K3SbTe3 (P213): theory against experiment

### Volume
| source | value | notes |
|---|---|---|
| r2SCAN+rVV10 | 39.07 Å³/atom | calculated |
| HSEsol | 39.31 Å³/atom | calculated |
| DFT (r2SCAN) | 40.85 Å³/atom | calculated |
| expt. | 40.09 Å³/atom | diffraction |